Calculated properties

According to DFT-r2SCAN, Ge$_8$SiC (space group Imm2, orthorhombic) (-3.6% (001) biaxial strain, out-of-plane dimension fixed) has a DOS within ~0.2 eV of E$_F$ of 0.045 states/eV per atom, an E(ε) − E(0) of 35.65 meV/atom and a mean in-plane stress (negative in compression) of -8.562 GPa. At the DFT-r2SCAN level, Ti$_4$Fe (space group I4/m, tetragonal) (pressurized to 12 GPa) shows a DOS within ~0.2 eV of E$_F$ of 1.114 states/eV per atom. At the DFT (LDA) level, TiWTaC3 (space group Imm2) shows a DOS within ~0.2 eV of E$_F$ of 0.348 states/eV per atom. At the DFT (LDA) level, Zr$_2$AgGa (space group P4/mmm, tetragonal) shows a DOS within ~0.2 eV of E$_F$ of 0.811 states/eV per atom and a ⟨v$_F$⟩ of 4.117 10⁵ m/s. According to SCAN, Ag (space group Fm-3m) (+1.6% uniaxial strain along [111], other dimensions held) has a DOS within ~0.2 eV of E$_F$ of 0.257 states/eV per atom, a ⟨v$_F$⟩ of 14.69 10⁵ m/s, a polarization-averaged intraband plasma energy of 9.304 eV, a ħω_p,ab of 9.322 eV, a Drude plasma frequency for light polarized along c of 9.269 eV and a ρ$_{0λ}$ averaged over transport directions of 8.511 10⁻¹⁶ Ω m². As measured, unstrained Ag (Fm-3m) has a plasma energy of 9.2 eV (Drude plasma energy) and a plasma energy of 9.01 eV (Drude fit by eye to infrared optical constants). According to DFT-HSE06, TiHfNbIr (space group F-43m) has a DOS within ~0.2 eV of E$_F$ of 0.940 states/eV per atom and a ⟨v$_F$⟩ of 4.092 10⁵ m/s. According to r²SCAN+SOC, TiHf$_2$CN$_2$ (space group I4mm, tetragonal) (in the TiNb$_2$CN$_2$ lattice) has a DOS within ~0.2 eV of E$_F$ of 0.284 states/eV per atom. According to MS-B86bl, Hf3Ga (space group Pm-3n) has a DOS within ~0.2 eV of E$_F$ of 0.841 states/eV per atom. According to DFT-HSE06, Mg$_2$Sc$_3$Cu (space group P4/mmm, tetragonal) has a DOS within ~0.2 eV of E$_F$ of 0.521 states/eV per atom. At the SCAN level, Pt5InGa (space group P4/mmm) shows a DOS within ~0.2 eV of E$_F$ of 0.628 states/eV per atom. At the LAK level, TiW$_2$CN$_2$ (space group P3m1, trigonal) shows a DOS within ~0.2 eV of E$_F$ of 0.351 states/eV per atom. According to rMS-RPBEl, ScPdCuGe$_2$ (space group I-4m2, tetragonal) (biaxially strained by -2.4% in the (001) plane) has a DOS within ~0.2 eV of E$_F$ of 0.357 states/eV per atom, an E(ε) − E(0) of 8.599 meV/atom and a mean in-plane stress (negative in compression) of -3.651 GPa. According to DFT-r2SCAN, CoFe$_7$ (space group Fm-3m, cubic) has a DOS within ~0.2 eV of E$_F$ of 0.873 states/eV per atom, a spin polarisation in the vicinity of the Fermi level of -69.43 % and a maximum atom-resolved spin moment of 2.903 Bohr magnetons. At the DFT (LDA) level, BaPdZnIn (space group R3m, rhombohedral) (in the BaAuZnIn lattice) shows a DOS within ~0.2 eV of E$_F$ of 0.598 states/eV per atom and a ⟨v$_F$⟩ of 4.563 10⁵ m/s. At the DFT-HSE06 level, YRh$_2$Sn (space group I4/mmm, tetragonal) shows a DOS within ~0.2 eV of E$_F$ of 0.257 states/eV per atom and a ⟨v$_F$⟩ of 7.715 10⁵ m/s. According to BLYP, ordered Sn$_{0.5}$Ge$_{0.4}$Si$_{0.1}$ (space group Imm2, orthorhombic) (pressurized to 2 GPa) has a DOS within ~0.2 eV of E$_F$ of 0.113 states/eV per atom. At the DFT-HSE06 level, MnFeZn$_4$ (space group P4/mmm, tetragonal) shows a DOS within ~0.2 eV of E$_F$ of 0.262 states/eV per atom, a spin polarisation in the vicinity of the Fermi level of -22.08 % and a maximum atom-resolved spin moment of 4.223 Bohr magnetons. At the BEEF-vdW level, Si$_3$Ni$_2$ (space group I4/mmm, tetragonal) shows a DOS within ~0.2 eV of E$_F$ of 0.410 states/eV per atom. According to HSE12s+SOC, LaRh3Al2 (space group P6/mmm) (on the lattice of LaAg3Al2) (remark: doubtful) has a DOS within ~0.2 eV of E$_F$ of 0.530 states/eV per atom. According to DFT-r2SCAN, RhNiMg$_2$ (space group P4/mmm, tetragonal) has a DOS within ~0.2 eV of E$_F$ of 0.404 states/eV per atom and a ⟨v$_F$⟩ of 5.306 10⁵ m/s. According to vdW-DF-cx, TiSn$_2$Se$_6$ (space group R-3, rhombohedral) has a DOS within ~0.2 eV of E$_F$ of 0.498 states/eV per atom. At the SCAN level, TaRhPt$_2$ (space group P4/mmm, tetragonal) shows a DOS within ~0.2 eV of E$_F$ of 0.249 states/eV per atom and a ⟨v$_F$⟩ of 3.767 10⁵ m/s. According to DFT-HSE06, ScAg$_2$Si$_2$ (space group I4/mmm, tetragonal) has a DOS within ~0.2 eV of E$_F$ of 0.200 states/eV per atom, a Voigt–Reuss–Hill shear modulus of 43.38 GPa, a VRH Young's modulus of 114.7 GPa, an elastic modulus C$_{11}$ of 142.1 GPa, an elastic modulus C$_{12}$ of 91.12 GPa and an elastic modulus C$_{13}$ of 79.61 GPa. According to optB88-vdW, RuGe$_2$ (space group C2/m, monoclinic) (pressurized to 20 GPa) has a DOS within ~0.2 eV of E$_F$ of 0.187 states/eV per atom.